Computed values

hexagonal CrSi2, at p = 15 GPa
functional: r²SCAN
unit-cell edge length a: 4.277 Å
c-axis lattice parameter: 6.201 Å
density: 5.486 g/cc
mean nearest-neighbour (NN) spacing: 2.407 Å
minimum first-shell distance around Si: 2.406 Å
distance from Si to its farthest first-shell neighbor: 2.473 Å
lab value: CrSi2 (C40, P6222) at ambient pressure: density = 4910 kg/m³; CrSi2 (γ hP9, P6222) at ambient pressure: a = 4.42 Å

AlAgTa (Imma)
functional: r²SCAN
unit-cell edge length a: 5.195 Å
lattice constant b: 5.225 Å
c-axis lattice parameter: 7.187 Å
density: 10.75 g/cc
mean nearest-neighbour (NN) spacing: 2.701 Å

PbTe2 (I4/mcm)
functional: r²SCAN
unit-cell edge length a: 7.051 Å
c-axis lattice parameter: 8.160 Å
density: 7.570 g/cc
mean nearest-neighbour (NN) spacing: 2.988 Å
average distance between Pb and its 8 nearest neighbours: 3.405 Å

MoTe2 (P-6m2), +2% biaxial strain parallel to (0001)
functional: r²SCAN+rVV10
unit-cell edge length a: 3.612 Å
c-axis lattice parameter: 7.781 Å
density: 6.633 g/cc
mean nearest-neighbour (NN) spacing: 2.737 Å
minimum first-shell distance around Mo: 2.737 Å
distance from Mo to its farthest first-shell neighbor: 2.737 Å
lab value: unstrained MoTe2 (P63/mmc): density = 7.7 g/cm³

SnGe3Se3Te (Pm)
functional: r²SCAN+rVV10
unit-cell edge length a: 4.726 Å
lattice constant b: 3.948 Å
c-axis lattice parameter: 11.13 Å
density: 5.608 g/cc
mean nearest-neighbour (NN) spacing: 2.618 Å
conventional unit cell angle β: 90.52 degrees

Ga2InAlS4Se2 (P1), uniaxial [010] strain of +1.6%
functional: HSE
unit-cell edge length a: 6.682 Å
lattice constant b: 6.792 Å
c-axis lattice parameter: 6.768 Å
density: 3.828 g/cc
mean nearest-neighbour (NN) spacing: 2.330 Å
minimum first-shell distance around Se: 2.321 Å

NaScAg2Cl6 (R3), +0.75% biaxial strain in the (0001) plane
functional: r²SCAN
unit-cell edge length a: 6.821 Å
c-axis lattice parameter: 17.91 Å
density: 3.426 g/cc
mean nearest-neighbour (NN) spacing: 2.557 Å
minimum first-shell distance around Ag: 2.638 Å
distance from Ag to its farthest first-shell neighbor: 2.975 Å

zinc-blende ZnSe, at p = 0.5 GPa
functional: r²SCAN
unit-cell edge length a: 5.651 Å
density: 5.312 g/cc
mean nearest-neighbour (NN) spacing: 2.447 Å
minimum first-shell distance around Se: 2.447 Å
distance from Se to its farthest first-shell neighbor: 2.447 Å
relative volume change: -0.744 %
lab value: ZnSe (F-43m) at ambient pressure: density = 5.27 g/cm³ (Irtran 4); ZnSe (cF8, F-43m) at ambient pressure: a = 5.66 Å

ScAlN2 (R3m), +1% biaxial strain in the (0001) plane
functional: r²SCAN
unit-cell edge length a: 3.291 Å
c-axis lattice parameter: 16.16 Å
density: 3.284 g/cc
mean nearest-neighbour (NN) spacing: 1.954 Å
minimum first-shell distance around N: 1.888 Å
distance from N to its farthest first-shell neighbor: 2.141 Å

C49 ZrSi2
functional: r²SCAN
unit-cell edge length a: 3.688 Å
lattice constant b: 14.86 Å
c-axis lattice parameter: 3.666 Å
density: 4.870 g/cc
mean nearest-neighbour (NN) spacing: 2.571 Å
minimum first-shell distance around Si: 2.391 Å
lab value: a = 3.698, b = 14.761, c = 3.665 Å (X-ray powder diffraction, on the paper's own axes), density = 4880 kg/m³ (orthorhombic)

PtZr2S6 (P-3m1), uniaxial [1-100] strain of +3%
functional: HSE06+D3
unit-cell edge length a: 3.684 Å
c-axis lattice parameter: 17.09 Å
density: 4.796 g/cc
mean nearest-neighbour (NN) spacing: 2.494 Å
minimum first-shell distance around Pt: 2.392 Å
distance from Pt to its farthest first-shell neighbor: 2.416 Å

LaNiAl4Ge2 (R-3m), -2% biaxial strain in the (0001) plane
functional: r²SCAN
unit-cell edge length a: 4.040 Å
c-axis lattice parameter: 32.12 Å
density: 4.946 g/cc
mean nearest-neighbour (NN) spacing: 2.523 Å
minimum first-shell distance around Ge: 2.534 Å
distance from Ge to its farthest first-shell neighbor: 3.051 Å

NbMoN2 (Pnnm)
functional: GGA-PBEsol
unit-cell edge length a: 4.933 Å
lattice constant b: 5.716 Å
c-axis lattice parameter: 2.890 Å
density: 8.839 g/cc
mean nearest-neighbour (NN) spacing: 2.182 Å

AlB2N3 (Imm2), uniaxial [010] strain of -0.5%
functional: r²SCAN
unit-cell edge length a: 2.724 Å
lattice constant b: 8.135 Å
c-axis lattice parameter: 3.923 Å
density: 3.463 g/cc
mean nearest-neighbour (NN) spacing: 1.612 Å
minimum first-shell distance around Al: 1.818 Å

Ba4Ge3O10 (I4/mmm), -0.75% uniaxial strain along [110]
functional: HSE
unit-cell edge length a: 3.918 Å
c-axis lattice parameter: 28.80 Å
density: 6.968 g/cc
mean nearest-neighbour (NN) spacing: 2.117 Å
minimum first-shell distance around O: 1.868 Å
distance from O to its farthest first-shell neighbor: 1.960 Å

wurtzite MgO (P6_3mc)
functional: r²SCAN
unit-cell edge length a: 3.284 Å
c-axis lattice parameter: 5.025 Å
density: 2.852 g/cc
mean nearest-neighbour (NN) spacing: 1.968 Å
average distance between O and its 4 nearest neighbours: 1.972 Å
lab value: MgO (periclase, Fm-3m): density = 3.57 g/cm³ (ceramic, 298 K)

CaYPt2 (P4/mmm), +1.5% uniaxial strain along [001]
functional: r²SCAN
unit-cell edge length a: 3.469 Å
c-axis lattice parameter: 7.075 Å
density: 10.12 g/cc
mean nearest-neighbour (NN) spacing: 2.987 Å
minimum first-shell distance around Pt: 2.948 Å
distance from Pt to its farthest first-shell neighbor: 3.805 Å

CaMg2Sb2 (P-3m1), +1% uniaxial strain along [11-20]
functional: r²SCAN
unit-cell edge length a: 4.664 Å
c-axis lattice parameter: 7.562 Å
density: 3.848 g/cc
mean nearest-neighbour (NN) spacing: 2.933 Å
minimum first-shell distance around Ca: 3.268 Å
distance from Ca to its farthest first-shell neighbor: 3.288 Å
lab value: unstrained CaMg2Sb2 (Al2CaSi2 type, P-3m1): density = 3.95 g/cm³ (direct density measurement); unstrained CaMg2Sb2 (P-3m1): a = 4.649, c = 7.561 Å (polycrystal, powder X-ray diffraction)

MgInBr2Cl (P4/mmm), +3% uniaxial strain along [110]
functional: HSE
unit-cell edge length a: 5.424 Å
c-axis lattice parameter: 4.859 Å
density: 3.888 g/cc
mean nearest-neighbour (NN) spacing: 2.785 Å
minimum first-shell distance around Cl: 2.429 Å
distance from Cl to its farthest first-shell neighbor: 2.429 Å

Na2KAsS4 (I-42m)
functional: HSE
unit-cell edge length a: 7.145 Å
c-axis lattice parameter: 8.283 Å
density: 2.264 g/cc
mean nearest-neighbour (NN) spacing: 2.475 Å
average distance between Na and its 4 nearest neighbours: 2.764 Å

BiPtBaO6 (P312)
functional: r²SCAN
unit-cell edge length a: 5.445 Å
c-axis lattice parameter: 5.763 Å
density: 7.152 g/cc
mean nearest-neighbour (NN) spacing: 2.069 Å

Au2KRbS2 (Amm2)
functional: r²SCAN
unit-cell edge length a: 6.666 Å
lattice constant b: 6.496 Å
c-axis lattice parameter: 8.037 Å
density: 5.559 g/cc
mean nearest-neighbour (NN) spacing: 2.646 Å
average distance between S and its 2 nearest neighbours: 2.319 Å

GaIn4P2Sb3 (R3m), +1% biaxial strain parallel to (0001)
functional: r²SCAN
unit-cell edge length a: 4.435 Å
c-axis lattice parameter: 53.62 Å
density: 5.215 g/cc
mean nearest-neighbour (NN) spacing: 2.633 Å
minimum first-shell distance around Sb: 2.699 Å
distance from Sb to its farthest first-shell neighbor: 2.840 Å

Bi4Se3O4 (Amm2)
functional: HSE
unit-cell edge length a: 8.344 Å
lattice constant b: 3.903 Å
c-axis lattice parameter: 13.31 Å
density: 8.712 g/cc
mean nearest-neighbour (NN) spacing: 2.395 Å
minimum first-shell distance around O: 2.231 Å